DFT results

formula & space group & case & functional & remark & result & experiment \\
\hline
ordered Ba$_{0.5}$Ca$_{0.5}$AgSn & No. 44 & -2.25% biaxial strain in the (100) plane, other dimensions held & r2SCAN & - & density of states within about 0.2 eV of the Fermi level 0.271 states/eV per atom; energy relative to the unstrained cell 9.244 meV/atom; mean in-plane stress, positive in tension -2.506 GPa & - \\
NbTiAs & No. 129 & - & PBEsol & doubtful: the cell is unstable against strain in DFT & elastic constant C11 166.5 GPa; elastic constant C12 212.5 GPa; elastic constant C13 91.45 GPa; elastic constant C33 344.9 GPa; elastic constant C44 60.92 GPa & - \\
ordered Ba$_{0.5}$Ca$_{0.5}$VNiSb$_2$ & No. 21 & - & vdW-DF & - & density of states within about 0.4 eV of the Fermi level 0.680 states/eV per atom; spin polarisation near the Fermi level 28.18 %; largest spin moment on one atom 1.817 μB & - \\
Ni$_2$Mn & No. 227 & - & r2SCAN & not the ground state & lowest optical phonon at the zone centre (negative if imaginary) 94.98 cm⁻¹ & - \\
Pd$_2$In$_4$MgSr & No. 71 & - & r2SCAN & - & volume 23.1 Å³ per atom & - \\
GeS & No. 156 & -1% biaxial strain in the (0001) plane & HSE06 & - & computed smallest direct gap 2.744 eV & unstrained GeS (Pnma): smallest direct gap = 1.7 eV (single crystal, 20 K, photoreflectance) \\
Ba4TeSe3 & R-3m & - & PET-MAD-S 1.6+D3(BJ) (machine-learned potential) & - & lowest optical phonon at the zone centre (negative if imaginary) 47.60 cm⁻¹ & - \\
ZnBe$_3$S$_2$Se$_2$ & No. 160 & -3% biaxial strain in the (0001) plane & PBEsol & - & energy relative to the unstrained cell 17.63 meV/atom; mean in-plane stress, positive in tension -5.883 GPa & - \\